Calculated properties

Calculations on Sc2CF2 (space group P-3m1) with r2SCAN+rVV10 yield a V/N of 12.2 Å³ per atom.

With DFT (r2SCAN), we obtain for CuSiAsS (space group R3m) a V/N of 19.0 Å³ per atom.

With DFT (r2SCAN), we obtain for Sr2ZnPdO5 (space group Cmc21) a V/N of 13.3 Å³ per atom.

With r2SCAN+rVV10, we obtain for Ba3MnUS6 (space group R-3c) a V/N of 25.9 Å³ per atom.

In experiments on VO(AsO4) (P21/c), the volume is 11.92 Å³/atom (298 K, diffraction). With r2SCAN+rVV10, we obtain for VO(AsO4) (space group P21/c) a V/N of 11.7 Å³ per atom.

With r2SCAN+rVV10, we obtain for Ag2GeTe2S (space group Cmc21) a V/N of 27.4 Å³ per atom.

Experiment gives NaHoNiWO6 (P21) a volume of 11.34 Å³/atom (300 K, diffraction). With r2SCAN+U, we obtain for double perovskite NaHoNiWO6 a V/N of 11.2 Å³ per atom.

Calculations on Ca5ZnO6 (space group C2/m) with DFT (r2SCAN) yield a V/N of 13.1 Å³ per atom.

With r2SCAN+U, we obtain for MnSnF4 (space group P-1) a V/N of 14.6 Å³ per atom.

Calculations on pyroxene NaMnGe2O6 with r2SCAN+U yield a V/N of 11.6 Å³ per atom.

Calculations on GdNi2O4 (space group Fd-3m) with DFT (r2SCAN) yield a V/N of 11.7 Å³ per atom.

With DFT (r2SCAN), we obtain for HfZr4C5 (space group I4/mmm) a V/N of 13.0 Å³ per atom.